ZrTiO4 (C2/m), -0.5% biaxial strain in the (001) plane by DFT-PBE → mean electron mass 0.80 m_e
LiPdGa2 (Fm-3m) by DFT-PBE → density of states within about 0.2 eV of the Fermi level 0.264 states/eV per atom, mean Fermi velocity 10.05 10⁵ m/s
Al4TeSeP2 (Fmm2), under an applied pressure of 1.5 GPa by revTPSS → density of states within about 0.2 eV of the Fermi level 0.320 states/eV per atom
Li8HfO6 (R-3) by DFT-PBEsol → volume 9 Å³/atom
WMoN2 (P63/mmc) by MACE-MPA-0 (machine-learned potential) → shear modulus (Hill average) 228.7 GPa, Young's modulus (Hill average) 589.2 GPa, elastic constant C11 749.7 GPa, elastic constant C12 353.6 GPa, elastic constant C13 252.3 GPa, elastic constant C33 959.8 GPa
Zr3VC4 (Pm-3m) by DFT-r2SCAN → volume 12 Å³/atom
wurtzite CuCl by DFT-PBEsol (remark: doubtful) → bulk modulus 61 GPa; vs expt.: CuCl (F-43m): bulk modulus 38.1 GPa (powder, high-pressure neutron diffraction)
LiNb4O5F (P4/mmm) by SevenNet-l3i5 (machine-learned potential) → energy of formation -2.2 eV/atom